Simulation summary

crystal, symmetry, case, theory, remark, result, lab value
GaSc4C2Sb, P-6m2, -, PBEsol, -, bulk modulus 100 GPa, -
ZnO, P3m1, "+2.4% uniaxial strain along [11-20], other dimensions held", DD-RSH-CAM, -, calculated smallest direct gap 3.107 eV; median energy of the optical transitions 10.98 eV, unstrained ZnO (P63mc): band gap = 3.37 eV (300 K)
BZO, I4/mcm, -, HSE06, -, bulk modulus 160 GPa, -
Cu3Au-type Cu3Pd, -, uniaxial strain ε = -1% along [001], mBEEF, -, density of states within about 0.2 eV of the Fermi level 0.371 states/eV per atom; mean Fermi velocity 7.137 10⁵ m/s, -
K2NaTiOF5, I4mm, -, HSE06, -, calculated band gap 6.21 eV, -
AuCrS2, P2/c, -, r2SCAN, not the ground state, lowest optical phonon at the zone centre (negative if imaginary) 52.79 cm⁻¹, -
Ir7Cu, Fm-3m, -, LDA, -, density of states within about 0.4 eV of the Fermi level 1.221 states/eV per atom, -
Hf3Zr3FeBi2, P-62m, -, r2SCAN, -, formation energy -0.31 eV/atom, -
CoFe2Ge, F-43m, -, r2SCAN, -, net magnetic moment 1.47 μB/atom, "saturation moment per atom = 1.25 μB (polycrystal, 5 K, SQUID magnetometry at 5 T)"
Co3TaB2, P6/mmm, -, PET-OMat-S (machine-learned potential), -, volume 9.9 Å³/atom, -
β-digallium triselenide, -, uniaxial strain ε = -2% along [001], HSEsol, -, calculated band gap 2.00 eV, "unstrained Ga2Se3 (β, Cc): band gap = 1.98 eV (300 K, electrical)"
KPH, P1, -, PBEsol+D3(BJ), -, mean electron effective mass 0.48 m_e, -
WSi2, Pnma, -1.6% biaxial strain in the (001) plane, r2SCAN, -, volume 13.8 Å³/atom, unstrained WSi2 (I4/mmm): volume = 13.48 Å³/atom (diffraction)
ZnAg2La4Mg, R-3m, -, PBEsol, -, bulk modulus 50 GPa, -
SnSeS, P-4m2, -, r²SCAN+D3(BJ), -, elastic constant C33 24.82 GPa; elastic constant C44 11.78 GPa; Poisson's ratio (Hill average) 0.289, -
Zn7Ru, Fm-3m, -, PET-MAD-S 1.6 (machine-learned potential), -, volume 13.8 Å³/atom, -
Al2Ag2S3Te, C2, uniaxial strain ε = -0.8% along [001], HSE06, -, volume 23.4 Å³/atom, -
Nb8Mo, I4/mmm, -, LDA, -, density of states within about 0.2 eV of the Fermi level 1.315 states/eV per atom, -
tungstic oxide, P6322, -, PBEsol, doubtful: two programs disagree under PBEsol, median energy of the optical transitions 3.775 eV, -
bismuth oxyselenide, I4/mmm, under +2.25% shear between [001] and [100], vdW-DF2, -, energy relative to the unstrained cell 0.089 meV/atom; shear stress 0.051 GPa, -
ordered Sn0.5Ge0.5Te2, P-42c, -, PBEsol, without LO-TO splitting, highest zone-center phonon frequency 242 cm-1, -
TaSc2C2, C2/c, -3% biaxial strain parallel to (001), r2SCAN, -, "density of states within about 0.2 eV of the Fermi level 0.327 states/eV per atom; energy relative to the unstrained cell 29.48 meV/atom; mean in-plane stress, positive in tension -11.40 GPa", -
PdFe2, P-3m1, cell parameters taken from Fe2Ni, PBEsol, -, net magnetic moment 1.88 μB/atom, -
Ag6Si, P4/mmm, -, AM05, without LO-TO splitting, highest zone-center phonon frequency 294 cm-1, -